DFT results

We ran AM05 on the point defect Zn_Al in Al2Cu [P-3m1] (12.5% Zn-doped) and found that its DOS within ~0.4 eV of EF is 0.303 states/eV per atom.
We ran rev-vdW-DF2 on SrCu4As2 [R-3m] and found that its DOS within ~0.4 eV of EF is 0.235 states/eV per atom.
When the point defect Mo_Cr (next to 4 Cr and 4 Si) in trichromium silicide (Cr3Si) [Fm-3m] (sublattice concentration 1/24) is calculated with SCAN (remark: doubtful), the DOS within ~0.4 eV of EF is 0.457 states/eV per atom, the spin polarization near the Fermi level is -87.24 %, the net spin magnetic moment per cell is 16.01 μB and the max. atomic spin moment ms is 1.949 μB.
When the point defect V_Si^{×} (site 5 of 6) in Si2CGe [P3m1] (supercell of 36 atoms) is calculated with GFN1-xTB (tight binding), the DOS within ~0.4 eV of EF is 0.167 states/eV per atom.
When Nb6AlIn [Pm-3] is calculated with PBE, the DOS within ~0.4 eV of EF is 1.252 states/eV per atom.
We ran WC on NiAl2 [P-3m1] and found that its DOS within ~0.4 eV of EF is 0.436 states/eV per atom.
We ran PBEsol on the point defect O_i^{×} in hafnium nitride (HfN) [I4/mmm] (+0.75% biaxial strain in the (001) plane, 32-atom supercell) and found that its DOS within ~0.4 eV of EF is 0.307 states/eV per atom.
When RuCu2Al6 [P-3m1] is calculated with SCAN, the DOS within ~0.4 eV of EF is 0.363 states/eV per atom.
When B2 IrAl [Pm-3m] is calculated with LDA (remark: doubtful), the DOS within ~0.4 eV of EF is 0.250 states/eV per atom.
When the point defect B_i^{×} in zirconium nitride (ZrN) [P63/mmc] (supercell of 36 atoms) is calculated with PBE, the DOS within ~0.4 eV of EF is 0.273 states/eV per atom.
We ran r²SCAN on Fe5Co2Pt2Ni [P2/m] and found that its DOS within ~0.4 eV of EF is 0.578 states/eV per atom, its spin polarization near the Fermi level is -56.34 % and its max. atomic spin moment ms is 3.035 μB.
We ran LDA on β-nickel monoaluminide and found that its DOS within ~0.4 eV of EF is 0.420 states/eV per atom.
When fluorite-type CoSi2 [Fm-3m] is calculated with r²SCAN, the DOS within ~0.4 eV of EF is 0.340 states/eV per atom.
When Ge3Sn [P3m1] is calculated with SCAN, the DOS within ~0.4 eV of EF is 0.098 states/eV per atom.
When Zr5Be [R32] is calculated with PBE, the DOS within ~0.4 eV of EF is 1.171 states/eV per atom.
When Ta substituting for Ti in TiNbB2 [Amm2] (1 in 7) is calculated with r²SCAN, the DOS within ~0.4 eV of EF is 0.348 states/eV per atom.
We ran PBEsol on L10 iron platinum [P4/mmm] and found that its DOS within ~0.4 eV of EF is 0.775 states/eV per atom, its spin polarization near the Fermi level is -32.54 % and its max. atomic spin moment ms is 2.872 μB. Experimentally, it has an ordered moment of 2.8 μB (for Fe, by neutron diffraction, on a bulk sample).
When Sn2GeC3Si4 [Cm] is calculated with r²SCAN, the DOS within ~0.4 eV of EF is 0.182 states/eV per atom.
When the point defect Nb_Ta (site 1 of 2) in Ta2WMoSi8 [Cmm2] (25% Nb-doped) is calculated with LDA, the DOS within ~0.4 eV of EF is 0.252 states/eV per atom.
When the point defect Ti_Hf^{×} in HfTiSe4 [P-3m1] (supercell of 24 atoms) is calculated with PBE, the DOS within ~0.4 eV of EF is 0.253 states/eV per atom.
We ran GFN1-xTB (tight binding) on the point defect Nb_Mo^{×} in NbMoS4 [P-6m2] (supercell of 24 atoms) and found that its DOS within ~0.4 eV of EF is 0.699 states/eV per atom.
We ran PW91 on the point defect Cd_V in CuVSSe [Pmm2] (25% Cd-doped) and found that its DOS within ~0.4 eV of EF is 0.402 states/eV per atom, its spin polarization near the Fermi level is 92.14 %, its net spin magnetic moment per cell is 5 μB and its max. atomic spin moment ms is 1.927 μB.
We ran LDA on the point defect V_Ge^{×} (site 2 of 3) in Ge7Si [R3] (supercell of 32 atoms) (remark: doubtful) and found that its DOS within ~0.4 eV of EF is 0.225 states/eV per atom.
When the point defect V_Ta^{×} in TaNbCo4 [F-43m] (supercell of 24 atoms) is calculated with LAK, the DOS within ~0.4 eV of EF is 0.865 states/eV per atom, the spin polarization near the Fermi level is -30.64 % and the max. atomic spin moment ms is 1.991 μB.
We ran vdW-DF-C09 on the point defect O_i^{×} in copper thiochromite (CuCr2S4) [I41/amd] (supercell of 28 atoms) and found that its DOS within ~0.4 eV of EF is 0.371 states/eV per atom, its spin polarization near the Fermi level is 72.57 %, its net spin magnetic moment per cell is 19.99 μB and its max. atomic spin moment ms is 2.606 μB.
When the point defect C_N (next to 2 Ti and 4 Zr) in Zr4Ti4N5 [P-4m2] (10% C-doped) is calculated with LDA, the DOS within ~0.4 eV of EF is 0.596 states/eV per atom.
When PtFeCo5Ni [Immm] is calculated with revPBE, the DOS within ~0.4 eV of EF is 1.047 states/eV per atom, the spin polarization near the Fermi level is -59.43 % and the max. atomic spin moment ms is 2.811 μB.
We ran AM05 on the point defect O_H in Li4RhH4 [I4/m] (sublattice concentration 1/16) and found that its DOS within ~0.4 eV of EF is 0.136 states/eV per atom.
When the point defect v_Ti^{×} in TiVO4 [Cmmm] (24-atom simulation cell, +1% equibiaxial strain parallel to (001), a {001} plane of the underlying tetragonal lattice) is calculated with LDA, the DOS within ~0.4 eV of EF is 0.067 states/eV per atom, the net spin magnetic moment per cell is 0.000 μB and the max. atomic spin moment ms is 0.000 μB.
We ran optB88-vdW on BaSn5 [P6/mmm] (remark: doubtful) and found that its DOS within ~0.4 eV of EF is 0.432 states/eV per atom.
We ran optB88-vdW on S substituting for P in Al2NP [R-3m] (1 in 7) and found that its DOS within ~0.4 eV of EF is 0.182 states/eV per atom.
We ran PBEsol on the point defect C_i^{×} in NbMoC2 [P-3m1] (supercell of 36 atoms) and found that its DOS within ~0.4 eV of EF is 0.499 states/eV per atom.